Simulation summary

formula; space group; case; method; result; lab value
InGaPAs; No. 6; (100) in-plane biaxial strain of +1.5%; r2SCAN; "strain-induced change in total energy 5.028 meV per atom; average in-plane stress (tensile positive) 2.200 GPa"; -
Sn₂C₃Si₃; No. 6; -; r2SCAN; "mass density 4.367 g/cm3; mean nearest-neighbour distance 1.933 Å; unit-cell edge length a 6.739 Å; cell parameter along the b axis 2.700 Å; cell parameter along the c axis 7.510 Å; conventional unit-cell parameter β 95.46 degrees"; -
Rb₃Cr₂O₂F₇; No. 15; -; r2SCAN; calculated Eg sampled on the k-grid (possibly larger than the full-zone gap, set to 0 when less than 0.1 eV) 0.65 eV; -
YIr2Si2; I4/mmm; -; LDA; "unit-cell edge length a 4.013 Å; cell parameter along the c axis 9.839 Å; mass density 11.10 g/cm3; mean nearest-neighbour distance 2.515 Å; minimum first-shell coordination distance d_min of Si 2.374 Å; maximum distance from Si to its first-shell neighbors 2.384 Å"; a = 4.048 Å (ThCr2Si2-type (low-temperature polymorph), 300 K, powder XRD)